{"formula": "AsAuC2Ta4", "sg": "P-6m2", "xc": "r²SCAN", "E_f [eV/atom]": -0.6}
{"formula": "Be4Cd2S3Se3", "sg": "P3m1", "xc": "r²SCAN", "me* [m₀]": 0.31}
{"formula": "Sc3Ni2Cd", "sg": "P4/mmm", "xc": "rMS-RPBEl", "cell volume per atom [Å^3/atom]": 18}
{"formula": "Rb2AsPSe6", "sg": "Imm2", "xc": "PET-OMat-S (machine-learned potential)", "highest Γ-point phonon frequency of the simulation cell [cm-1]": 481.6}
{"formula": "Ga2PSb", "sg": "R3m", "case": "+2.4% biaxial strain in the (0001) plane", "xc": "BEEF-vdW", "cell volume per atom [Å^3/atom]": 27}
{"formula": "Ag2Pd2SbSn", "sg": "P4mm", "xc": "MACE-MPA-0 (machine-learned potential)", "lowest zone-center optical phonon frequency (negative if imaginary) [cm-1]": 46.58}
{"formula": "B8MgTa3", "sg": "P6/mmm", "xc": "PBEsol", "E_f [eV/atom]": -0.6}
{"formula": "CsI5In2K2", "sg": "C2/m", "xc": "PBEsol", "calculated electronic band gap [eV]": 2.2}
{"formula": "ZrCoZn", "sg": "Cmcm", "case": "+1.6% uniaxial strain along [001]", "xc": "r²SCAN", "lowest zone-center optical phonon frequency (negative if imaginary) [cm-1]": 133.6}
{"formula": "ordered Sr0.2Ca0.8O", "sg": "C2/m", "xc": "r²SCAN", "static εr": 15}
{"formula": "Zn3WN4", "sg": "I-42m", "xc": "r2SCAN+D3(BJ)+SOC", "me* [m₀]": 0.67}
{"formula": "Pd2AuAl3", "sg": "P4/mmm", "xc": "optB88-vdW", "calculated electronic band gap [eV]": 0.0}
{"formula": "Cl3H3SSe2Zr3", "sg": "Cm", "xc": "HSE06+D3(BJ)", "hole eff. mass (directional harmonic avg.) [m₀]": 0.690, "GH [GPa]": 33.51, "aggregate Young's modulus Y (VRH) [GPa]": 82.92, "highest Γ-point phonon frequency of the simulation cell [cm-1]": 1418, "ΔE_mix vs. R3m ZrSHCl and R3m ZrSeHCl [meV per atom]": 0.766, "Poisson's ratio (Voigt–Reuss–Hill average)": 0.237}
{"formula": "BeZn5S4Se2", "sg": "P3m1", "xc": "MACE-MPA-0+D3(BJ) (machine-learned potential)", "C44 [GPa]": 27.50, "Poisson's ratio (Voigt–Reuss–Hill average)": 0.319, "longitudinal acoustic velocity (polycrystalline average) [km s⁻¹]": 5.261, "transverse sound velocity vt of the polycrystalline aggregate [km s⁻¹]": 2.713, "ΘD (elastic) [K]": 335.4}
{"formula": "Cu3In2FeS6", "sg": "C2", "xc": "LDA", "remark": "not the ground state", "density of states N(E) averaged over approximately EF ± 0.4 eV [states/eV per atom]": 0.397, "spin polarization P close to the Fermi level [%]": -11.03, "largest on-site spin moment [Bohr magnetons]": 3.011}
{"formula": "Br6InK2Tl3", "sg": "C2", "xc": "PBEsol", "cell volume per atom [Å^3/atom]": 35}
{"formula": "AsB2P", "sg": "P-4m2", "case": "pressure: 16 GPa", "xc": "PET-MAD-S 1.6 (machine-learned potential)", "cell volume per atom [Å^3/atom]": 12}
{"formula": "TaV2 Laves phase", "sg": "Fd-3m", "xc": "r²SCAN", "remark": "without LO-TO splitting", "highest Γ-point phonon frequency [cm-1]": 357}
{"formula": "Al3NiRu2", "sg": "P-3m1", "case": "(0001) in-plane biaxial strain of +3%", "xc": "SevenNet-0 (machine-learned potential)", "remark": "without LO-TO splitting", "highest Γ-point phonon frequency [cm-1]": 289}
{"formula": "ordered SiTe1.5S0.5", "sg": "C2", "xc": "r²SCAN", "hole eff. mass (directional harmonic avg.) [m₀]": 0.788, "GH [GPa]": 13.41, "aggregate Young's modulus Y (VRH) [GPa]": 32.68, "highest Γ-point phonon frequency of the simulation cell [cm-1]": 470.4, "ΔE_mix vs. I-42d SiS2 and I-42d SiTe2 [meV per atom]": 28.12, "Poisson's ratio (Voigt–Reuss–Hill average)": 0.219}
{"formula": "AgSnTi", "sg": "F-43m", "xc": "HSE06", "remark": "not the ground state; without LO-TO splitting", "highest Γ-point phonon frequency [cm-1]": 297}
{"formula": "Ba2Lu2O5", "sg": "P4/mmm", "case": "(001) in-plane biaxial strain of -3%", "xc": "DSH+SOC", "calculated direct gap Eg,dir [eV]": 4.699}
{"formula": "PtRh3Sr2", "sg": "R-3m", "xc": "r²SCAN", "bulk resistivity at room temperature [μΩ cm]": 29}
{"formula": "AgCl6Cs2Rh", "sg": "P-3m1", "xc": "PBEsol", "lowest zone-center optical phonon frequency (negative if imaginary) [cm-1]": 41.31, "relative permittivity εr (electronic contribution, averaged over directions)": 3.422, "mean long-wavelength refractive index": 1.850}
{"formula": "PdRuTi4", "sg": "P4/mmm", "case": "(001) in-plane biaxial strain of -3%", "xc": "PBEsol", "lowest zone-center optical phonon frequency (negative if imaginary) [cm-1]": 103.6}
{"formula": "BaGeS2", "sg": "Pm", "xc": "r²SCAN", "hole eff. mass (directional harmonic avg.) [m₀]": 1.287}
{"formula": "RuSn2", "sg": "I4/mcm", "xc": "HSE06", "cell volume per atom [Å^3/atom]": 19, "experiment": "volume = 19.37 Å³/atom (diffraction)"}
{"formula": "antiperovskite Ca3OSn", "xc": "HSE06", "lattice parameter a [angstrom]": 4.828, "volumetric mass density [g/cm3]": 3.763, "⟨dNN⟩ [angstrom]": 2.614, "smallest first-neighbour distance of tin [angstrom]": 3.414, "longest Sn bond length in the first coordination shell [angstrom]": 3.414, "experiment": "a = 4.83 Å (cubic antiperovskite)"}
{"formula": "PdPt5Cu2", "sg": "I4/mmm", "xc": "WC", "remark": "doubtful: it includes the strain energy of another functional's geometry", "E_f [eV/atom]": -0.1}
{"formula": "Al2AsIn2N3", "sg": "Pmm2", "xc": "PBEsol", "cell volume per atom [Å^3/atom]": 15}
{"formula": "AsAuC2Hf4", "sg": "P-6m2", "xc": "r²SCAN", "calculated electronic band gap [eV]": 0.0}
{"formula": "Cs4TlI4Cl", "sg": "I4", "xc": "optB88-vdW", "remark": "doubtful: it includes the strain energy of another functional's geometry", "ΔE_mix vs. I4 Cs4TlCl5 and I4 Cs4TlI5 [meV per atom]": 6.702}